r2SCAN predicts that orthorhombic HfPtGe (Pnma) has a calculated E_g of 0.0 eV.
r2SCAN predicts that cubic SmYCo4 (F-43m) (remark: 4f levels left out) has a calculated E_g of 0.0 eV.
r2SCAN gives tetragonal Ag2MgGeS4 (I-4) a calculated E_g of 1.7 eV.
r2SCAN+rVV10 predicts that rhombohedral GeSe has a calculated E_g of 0.5 eV. In experiments on GeSe (Pnma), the band gap is 1.0 eV (single crystal, optical absorption).
HSE06 predicts that cubic AgMn4Se8 (F-43m) has a calculated E_g of 0.0 eV.
HSE06 predicts that monoclinic YAl3N4 (Cm) has a calculated E_g of 3.7 eV.
HSE06 predicts that monoclinic In2HfS3 (P2_1/m) has a calculated E_g of 0.4 eV.
HSE06 predicts that tetragonal Al2SeS2 (I4_1md) has a calculated E_g of 3.9 eV.
HSE06 gives tetragonal SrMgCl4 (I4_1/a) a calculated E_g of 6.6 eV.
HSE06 predicts that monoclinic Ca2TmSbO6 (P2_1/c) (remark: 4f levels left out) has a calculated E_g of 5.9 eV.
HSE06 predicts that CaZn2N2 (P-3m1) has a calculated E_g of 1.9 eV. Measurements on it find a band gap of 1.92 eV (trigonal, isostructural to CaMg2N2, ceramic, 300 K, photoluminescence).
r2SCAN predicts that chalcopyrite CuAlTe2 has a calculated E_g of 1.7 eV. As measured, CuAlTe2 (I-42d) has a band gap of 2.06 eV.
r2SCAN gives BaFeF4 (Cmc21) a calculated E_g of 1.4 eV.
HSE06 predicts that monoclinic Ca2Sn3O8 (C2/m) has a calculated E_g of 4.4 eV.
HSE06 gives orthorhombic LaScO3 a calculated E_g of 5.8 eV. In experiments on it, the band gap is 6.0 eV (onset of optical conductivity).
HSE06 gives Ba3Pt2O7 (Cc) a calculated E_g of 0.7 eV.